Simulation summary

lithium hexafluorobismuthate in R-3 by G0W0@r2SCAN → calculated QP gap at the G0W0 level 7.04 eV
CsLa5H5S4 in R3m by r2SCAN → mean atomic volume 21.8 Å³ per atom
In2ThI6 in P21/c by r2SCAN+rVV10 → mean atomic volume 42.4 Å³ per atom
KBi2CuS4 in Cmc21 by r2SCAN → E_f -0.65 eV/atom
LaCo2Ga8 in Pbam by r2SCAN → E_f -0.36 eV/atom
ZnTe, doped with 10^17.4 cm⁻³ As, grown at 950 °C with anion share 0.5 by r2SCAN (remark: an upper limit) → log10 of the compensating charge density in e/cm³ 12
Si: silicon with 2 Cu and 1 H added, in charge state −1, structure 11902f by r2SCAN → E − E_start 0.49 eV
GdNi3 in R-3m by r2SCAN → site magnetic moment (max.) 7.14 μ_B, magnetization 1.34 T, magnitude of the spin polarization at the Fermi level 37 % [observed: saturation moment per atom 1.64 μB]
rock-salt scandium monoantimonide by BEEF-vdW → E_f -0.90 eV/atom [observed: formation enthalpy -224 kJ/mol, or -1.161 eV/atom (298 K, direct synthesis calorimetry)]
Mg3Ti2O5 in R-3m by Slack's formula on r2SCAN's elastic constants → κL (Slack, 300 K) 71.2 W/(m·K)
BaIr2Ge2 in I4/mmm, (001) slab by PBE → vacuum work function 1.53 eV
BaTa2O3(AsO4)2 in R-3c by DD-r2SCANH with spin-orbit coupling → Eg^dir − Eg (DD-r2SCANH) 0.00 eV